Calculations on ordered Ta0.5Nb0.5Se4 (P422, #89) with PBEsol yield an a-axis length of 5.885 Å, a unit-cell edge length c of 6.356 Å, a density ρ of 6.832 g/cm3, a ⟨d_NN⟩ of 2.558 Å and a mean interatomic distance between niobium and its 8 nearest neighbouring atoms of 2.663 Å.
Calculations on WCrSi4 (C2/m, #12) with PBEsol yield a volume per atom of 12.6 Å^3/atom.
With PBEsol, we obtain for FeNi2 (I4/mmm, #139) an a-axis length of 2.473 Å and a unit-cell edge length c of 10.44 Å.
With PBEsol, we obtain for Sc2InAlN4 (Pmm2, #25) an effective mass of electrons of 0.54 m_0.
With PBEsol, we obtain for the ordered Hf0.5Ti0.5Si2 (001) surface (P2/c, #13) (thickness t = 6.0 Å) a γ_surf of 2.03 J m-2.
With LDA, we obtain for the (101) surface of copper(II) oxide (CuO) (P4_2/mmc, #131) (thickness t = 7.6 Å) a work function Φ of 5.76 eV. Measurements on CuO (C2/c) find a work function of 5.34 eV (photoemission).
Calculations on the (11-20) surface of AlCu (P-6m2) (13.8 Å film) with EAM (force field) yield a γ_surf of 1.42 J m-2.
With PBE0@PBE, we obtain for the zinc-blende tin carbide (110) surface (3.6 Å film with H-terminated surfaces) a valence band maximum below the vacuum level of 5.87 eV.
With LAK, we obtain for SiC (P-6m2) a computed widest band gap in the vicinity of the Fermi level of 2.120 eV and a computed ε(lowest unoccupied) − ε(highest occupied) of 2.120 eV. In the lab, SiC (4H, P63mc) shows a band gap of 3.26 eV (indirect).
With PBE+D3(BJ), we obtain for S-site Cl in MoVS2Se2 (P-6m2, #187) (12.5% Cl doping) (remark: doubtful) a density of states within about 0.4 eV of the Fermi energy of 0.400 states/eV per atom.
With PBE, we obtain for Hg-site Au (site 4 of 4) in ordered Hg0.8Zn0.2Se (R3m, #160) (8.33% Au doping) an a-axis length of 4.343 Å, a unit-cell edge length c of 53.23 Å, a mean dopant–neighbour distance over the 4 closest atoms of 2.592 Å and a relative change in volume per atom of -1.169 %.
With PBEsol, we obtain for rutile GeO2 (P42/mnm) an a-axis length of 4.428 Å and a unit-cell edge length c of 2.884 Å. When it is measured, a = 4.396 Å (298 K, X-ray powder diffraction).
With PBE+D3(BJ), we obtain for a sheet of NbSnS2Se2 (Cm) (2 layers) a density of states within about 0.2 eV of the Fermi energy of 0.428 states/eV per atom.
With PBEsol, we obtain for YScTa2O8 (P1, #1) a hole effective mass (harmonic mean over directions) of 1.826 m_0, a Voigt–Reuss–Hill shear modulus of 69.24 GPa, a Hill Young's modulus E_H of 176.2 GPa, a highest phonon frequency at q = 0 for the cell used in the calculation of 802.5 1/cm, a Poisson's ratio from the Hill-averaged bulk and shear moduli of 0.272 and a longitudinal sound velocity v_l (polycrystalline) of 5.441 km/s.
Calculations on lambda-lanthanum borate with PBEsol yield an E_form of -3.17 eV per atom.
With PBEsol, we obtain for a neutral vacancy on the Cd sublattice (site 1 of 3) in Cd3Zn2S3Se2 (Cm, #8) (periodic cell with 30 atoms) (remark: doubtful: the moment doesn't fit the electron count, so bands are partly filled on this k-mesh) a total magnetic moment per cell of 0.636 Bohr magnetons and a maximum local spin moment of 0.080 Bohr magnetons.